## NaCl-type BaTe
PBE+D3(BJ) results
volume: 42 A^3/atom
measured: volume = 42.62 Å³/atom (diffraction)